DFT results

r2SCAN run on rhombohedral LaGaO3, +3.6% shear strain between [0001] and [1-100] finished: calculated band-gap energy = 4.2 eV; vs lab value: unstrained LaGaO3 (Pnma): band gap = 4.4 eV